Simulation summary

Q: What does WC give for the Co-Rh compound Co4Rh [#87] (+2% (001) biaxial strain, out-of-plane dimension fixed)?
A: The density of electronic states g(E) within roughly 0.2 eV on either side of the Fermi level is 1.260 states/eV per atom, the spin polarization near E_F is -70.92 % and the largest atomic spin magnetic moment is 1.826 Bohr magnetons.

Q: What does DFT (PBEsol) give for Ti [P6/mmm]?
A: The density of electronic states g(E) within roughly 0.2 eV on either side of the Fermi level is 0.999 states/eV per atom, the mean Fermi velocity ⟨v_F⟩ is 2.285 10⁵ m/s, the Drude plasma energy ħω_p averaged over directions is 3.273 eV, the free-carrier plasma energy in the ab plane is 3.257 eV, the Drude plasma energy ħω_p along the c axis is 3.305 eV and the product of resistivity and electron mean free path, averaged over directions is 13.81 10⁻¹⁶ Ω m².
In the lab, Ti (P63/mmc) shows a plasma energy of 2.52 eV (Drude fit by eye to infrared optical constants).

Task: estimate the hybrid DFT (HSE06) result for Y3PTe2 [#164].
Answer: density of electronic states g(E) within roughly 0.2 eV on either side of the Fermi level 0.355 states/eV per atom

Task: estimate the DFT-LDA result for SnGe2C [R3m] (at 4 GPa).
Answer: density of electronic states g(E) within roughly 0.2 eV on either side of the Fermi level 0.048 states/eV per atom

Q: What does AM05 give for the yttrium bismuth oxide Y2BiO2 [#139] (+4.5% uniaxial deformation along [100])?
A: The density of electronic states g(E) within roughly 0.2 eV on either side of the Fermi level is 0.132 states/eV per atom.

Q: What does SG4 give for TaNbCo3Cu [R3m] (+3% biaxial strain in the (0001) plane)?
A: The density of electronic states g(E) within roughly 0.2 eV on either side of the Fermi level is 1.135 states/eV per atom, the strain energy is 28.82 meV/atom and the avg. in-plane stress (+ = tension) is 11.90 GPa.

Task: estimate the optPBE-vdW result for the Ta-Ir compound Ta2Ir [#139] (with the lattice vectors of Zr2Ir).
Answer: density of electronic states g(E) within roughly 0.2 eV on either side of the Fermi level 1.142 states/eV per atom and mean Fermi velocity ⟨v_F⟩ 3.757 10⁵ m/s

Q: What does vdW-DF-cx give for the tantalum tungsten molybdenum arsenide TaWMo2As4 [#25]?
A: The density of electronic states g(E) within roughly 0.2 eV on either side of the Fermi level is 0.527 states/eV per atom.